ordered Sc0.5Al0.5N (space group R-3m, rhombohedral), at a pressure of 12 GPa / HSE06 / theoretical band gap: 1.8 eV
chalcopyrite CuAlSe2 (space group I-42d, tetragonal), ε_biax = +2% in the (100) plane / HSE06 / theoretical band gap: 2.2 eV; vs measured: unstrained CuAlSe2 (I-42d): band gap = 2.65 eV
K2MgGeSe2S2 (space group C2, monoclinic) / HSE06 / theoretical band gap: 3.5 eV
ordered Mg0.5Hg0.5S (space group Cm, monoclinic) / optB88-vdW / theoretical band gap: 1.2 eV
TaTiRh4Al6 (space group I4/mmm, tetragonal) / HSE06 / theoretical band gap: 0.0 eV
CsZnI3 (space group Cmc21), at 6 GPa / revM06 / theoretical band gap: 5.3 eV
C40 CrSi2 (space group P6222), -3% biaxial strain in the (0001) plane, other dimensions held / DD-r2SCANH / theoretical band gap: 0.9 eV; vs measured: unstrained CrSi2 (C40, P6222): band gap = 0.35 eV (single crystal)
Zr3N2 (space group R-3m, rhombohedral), uniaxially strained by +1.2% along [1-100] / HSEsol / theoretical band gap: 0.0 eV
CaBi2ZrO6 (space group R3, rhombohedral), at a pressure of 4.5 GPa / HSE06 / theoretical band gap: 4.3 eV
MgZrCu4 (space group F-43m, cubic) / LDA / theoretical band gap: 0.0 eV
Sc2Ga2AlN5 (space group R3m) / r²SCAN / theoretical band gap: 1.8 eV
ordered ScTe0.5S0.5 (space group P63/mmc, hexagonal), ε_biax = -2.4% in the (0001) plane / SCAN / theoretical band gap: 0.0 eV
InGaAlSb3 (space group C2221) / r2SCAN+D4 / theoretical band gap: 0.7 eV
MgS2 (space group Pa-3), +2% biaxial strain in the (001) plane / LDA / theoretical band gap: 2.2 eV
ordered Mg0.75Zn0.25O (space group Cmmm, orthorhombic), at a pressure of 6 GPa / HSE06 / theoretical band gap: 5.6 eV
Zn3Ta2O8 (space group Cmce, orthorhombic) / DD-RSH-CAM+SOC / theoretical band gap: 6.8 eV; vs measured: Zn3Ta2O8 (C2/c): band gap = 4.5 eV (powder, UV-Vis diffuse reflectance)
HfTiNbGa (space group P4mm, tetragonal) / PBEsol / theoretical band gap: 0.0 eV
Nb4Mo (space group I4/m), -0.5% biaxial strain in the (001) plane / HSEsol / theoretical band gap: 0.0 eV
TiTaSi (space group P4/nmm, tetragonal) / HSE06 / theoretical band gap: 0.0 eV
ZnMoPt6 (space group P4/mmm, tetragonal) / HSE12 / theoretical band gap: 0.0 eV
Cu2CdSiSeTe3 (space group Cm, monoclinic), uniaxially strained by -3% along [100] / HISS / theoretical band gap: 1.7 eV
AgBi2PO6 (space group P2/m, monoclinic) / PBEsol / theoretical band gap: 0.3 eV
Ga2In2BN5 (space group Imm2, orthorhombic) / TASK / theoretical band gap: 1.5 eV
ZrSn2S3Se3 (space group R3, rhombohedral) / HSE06+D3(BJ) / theoretical band gap: 1.1 eV